Computed values

AgRh₃ [No. 221] was studied in PBE, where its G_VRH equals 81.38 GPa, its VRH-averaged elastic modulus E equals 214.6 GPa, its highest zone-center phonon frequency of the computed cell equals 213.5 cm⁻¹, its ΔE_mix vs. Fm-3m Rh and Fm-3m Ag equals 277.3 meV per atom, its Poisson's ratio from the Hill-averaged bulk and shear moduli equals 0.318 and its longitudinal sound velocity vl (polycrystalline) equals 5.144 km/s.

Al₂GaN₃ [No. 139] was studied in rev-vdW-DF2, where its cell volume per atom equals 8.9 A^3/atom.

Experiment gives Mg2Sn (Fm-3m) at ambient pressure a Debye temperature of 340 K (from elastic constants, from measured elastic constants). antifluorite Mg₂Sn [No. 225] (at 1.5 gigapascals) was studied in PBEsol, where its Poisson's ratio from the Hill-averaged bulk and shear moduli equals 0.248, its longitudinal sound velocity vl (polycrystalline) equals 4.931 km/s, its vt (polycrystal) equals 2.854 km/s and its Debye temperature from elastic constants equals 323.8 K.

rock-salt YAs [No. 225] was studied in PBE, where its mean density of states in a window of roughly ±0.2 eV centred on EF equals 0.113 states/eV per atom, its direction-averaged Drude plasma frequency equals 2.469 eV and its direction-averaged resistivity scaling figure of merit (ρ0λ) equals 58.14 10⁻¹⁶ Ω m².

In experiments on CuGaO2 (phase not stated), the optical gap is 3.6 eV (direct absorption edge, at F and L points). Within HSE06, 2H-CuGaO2 [P63/mmc] is found to have a calculated band gap of 2.43 eV.

Within PBEsol, ordered Mg₀.₅Hg₀.₅S [No. 115] (-2% (001) biaxial strain) is found to have an out-of-plane strain ε⊥ for the (001) orientation of 3.116 %.

As measured, CdTe (sphalerite, F-43m) at ambient pressure has a band gap of 1.5 eV (at Γ). zinc-blende CdTe [No. 216] (at 1 gigapascals) was studied in PBEsol0, where its calculated band gap equals 2.09 eV.

Within PBEsol, Zr2RuB [P63/mmc] is found to have a mean density of states in a window of roughly ±0.2 eV centred on EF of 0.853 states/eV per atom, a G_VRH of 45.46 GPa, a VRH-averaged elastic modulus E of 124.7 GPa, an elastic constant C11 of 185.1 GPa, an elastic constant C12 of 137.2 GPa and an elastic constant C13 of 138.3 GPa.

Within PBEsol on HSE06 bands with spin–orbit coupling, rock-salt BaTe [No. 225] (+2% (001) biaxial strain) is found to have a spherically averaged electron mobility μn (300 K) of 48.55 cm² V⁻¹ s⁻¹, an electron mobility at 300 K averaged over directions in the strained plane of 47.38 cm² V⁻¹ s⁻¹ and a mobility of electrons along the normal to the strained plane at T = 300 K of 50.90 cm² V⁻¹ s⁻¹.

In experiments on MgH2O2 (P-3m1), the bulk modulus is 36.7 GPa (brucite (CdI2-type, trigonal), single crystal, 300 K, Brillouin spectroscopy). brucite MgH₂O₂ was studied in PBE+D3(BJ), where its bulk modulus B0 equals 57 GPa.

TaAlN₂ [No. 156] was studied in MACE-MPA-0 (machine-learned potential), where its elastic constant C44 equals 62.84 GPa, its Poisson's ratio from the Hill-averaged bulk and shear moduli equals 0.359, its longitudinal sound velocity vl (polycrystalline) equals 6.197 km/s, its vt (polycrystal) equals 2.904 km/s and its Debye temperature from elastic constants equals 427.4 K.

SrZn₂Ge₂ [No. 139] (at the lattice parameters of SrNi₂Ge₂) was studied in RPBE, where its mean density of states in a window of roughly ±0.2 eV centred on EF equals 0.237 states/eV per atom.